Crystal  Symmetry  Case  Functional  Remark  net spin moment [Bohr magnetons per atom]  experimental value
Fe  Fm-3m, No. 225  -  PBEsol+SOC  doubtful  0.42  Fe (Im-3m): saturation moment per atom 2.217 μB
BaVMnP2  I-4m2  -2.25% biaxial strain in the (001) plane  GGA-PBEsol  -  0.18  -
CrRuIrGa  R3m, No. 160  +1% [1-100] uniaxial strain  GGA-PBEsol  -  0.00  -
InSnCrCl<sub>6</sub>  P3, No. 143  -  LDA  -  0.33  -
Co<sub>9</sub>AuSn<sub>2</sub>  P-3m1, No. 164  -  LDA  -  0.96  -
CsCl-type CoSi  Pm-3m, No. 221  -1.6% [001] uniaxial strain  N12  -  0.22  -
Fe2Pt3Pd2  C2/m  spins parallel  r²SCAN  -  1.14  -
Fe<sub>3</sub>Co<sub>3</sub>Ni<sub>4</sub>  P3m1, No. 156  -  vdW-DF2  -  1.39  Fe3Co3Ni4 (alloy, Fm-3m): saturation moment per atom 1.459 μB (saturation magnetisation from 60-300 K extrapolated to 0 K)
Mn<sub>2</sub>Cl<sub>2</sub>BrI  R3m, No. 160  +0.5% [0001] uniaxial strain  rev-vdW-DF2  -  1.67  -
CoIrF₆  No. 148  -  GGA-PBEsol  -  0.50  -
CoAg  R-3m, No. 166  ferromagnetic  HSE  -  1.02  -
Sc3Mn2PtGe3  Amm2  spins alternating (010) planes  r²SCAN  -  0.00  -
CrFeIr2  Pmmm  -  TM  doubtful: it relaxed to a cell whose proportions differ from the given one's by over 8%  0.50  -
Co<sub>2</sub>Pd<sub>7</sub>  P-31m, No. 162  -  SCAN+rVV10  -  0.72  -
Y4FeRuCo2  Pm  +1.5% biaxial strain in the (010) plane, other dimensions held  r²SCAN  -  0.38  -
Mn<sub>2</sub>Pd<sub>8</sub>Ga  C2/m, No. 12  -  BEEF-vdW  not the ground state  0.84  -
HfZrCo<sub>2</sub>Cu<sub>2</sub>Zn<sub>2</sub>  P-4m2, No. 115  -  r²SCAN  -  0.39  -
Pt<sub>7</sub>Ni  Fm-3m, No. 225  -3% [111] uniaxial strain  PBEsol+SOC  -  0.16  -
MgVBr6  R-3  -  PBEsol+SOC  -  0.13  -
Ni2AgCu5  C2/m  +1% biaxial strain in the (010) plane  HSE  -  0.19  -
Fe<sub>6</sub>Si  R-3m, No. 166  ferromagnetic  r²SCAN  -  2.11  -
C<sub>10</sub>H<sub>10</sub>FeN<sub>4</sub>O<sub>10</sub>  P-1, No. 2  at 4.5 GPa  rev-vdW-DF2+SOC  -  0.11  -
FrCrF6  R-3m  spins alternating (10-11) planes  GGA-PBEsol  -  0.00  -
Sr<sub>3</sub>Ru<sub>2</sub>O<sub>7</sub>  I4/mmm, No. 139  -  TPSS  -  0.34  -
Cs2NaVI6  P-3m1  +4.5% shear strain between [1-100] and [0001]  LDA  -  0.20  -
CoRu<sub>5</sub>Sn<sub>6</sub>  C2/m, No. 12  -  HISS  -  0.45  -
cubic Laves phase PuRh<sub>2</sub>  -  -  r²SCAN  -  1.58  -
Ta2VO6  P42/mnm  +1% biaxial strain in the (100) plane  mBEEF  not the ground state  0.33  -
Cr<sub>2</sub>PdSe<sub>6</sub>  P-31m, No. 162  at 2 GPa  MS-B86bl  -  0.53  -
TbMnSb2  P4/nmm  +1.2% biaxial strain in the (001) plane  r²SCAN  -  1.54  -
MoO<sub>2</sub>  Pa-3, No. 205  at the lattice parameters of RuO<sub>2</sub>  WC  -  0.51  -
Mn<sub>3</sub>Fe<sub>4</sub>HgO<sub>12</sub>  C2/m, No. 12  -  r²SCAN  -  0.22  -